Simulation summary

Formula	Space group	Case	Theory	Remark	Result	experiment
NiCu5	P4/mmm	+1% uniaxial strain along [100]	GGA-PBE	-	atomic volume 11.7 Å³/atom	-
V2GaO4	Fd-3m	(110) in-plane biaxial strain of +2%, no out-of-plane cell relaxation	LDA	-	average nearest-neighbor distance 1.896 angstrom; shortest O–X distance (X in the first shell) 1.839 angstrom; distance from oxygen to the furthest atom in its first coordination sphere 2.041 angstrom	-
antifluorite Mg2Sn	-	in the Mg2Pb lattice	GGA-PBEsol	-	frequency of the lowest Γ-point optical mode (negative values denote imaginary frequencies) 178.3 cm^-1	-
ordered AlSb0.25As0.75	P3m1	-	GGA-PBEsol	-	formation energy -0.32 eV atom⁻¹	-
Mn3Co2Al3	P-6m2	-	GGA-PBE	-	formation energy -0.21 eV atom⁻¹	-
Zr3TeSe3S2	R3	-	PET-OMAD-S (machine-learned potential)	-	bulk modulus K 26 GPa	-
WSSe	P3m1	-	GLLB-SC	-	theoretical energy gap 1.12 eV	WSSe (P3m1): optical gap 1.84 eV (film, 1 layer, photoluminescence band centre)
L10 GaMn	P4/mmm	-	GGA-PBE	not the ground state	mean density of states in a window of roughly ±0.4 eV centred on EF 1.325 states/eV per atom; highest spin moment of any atom 2.046 Bohr magnetons	-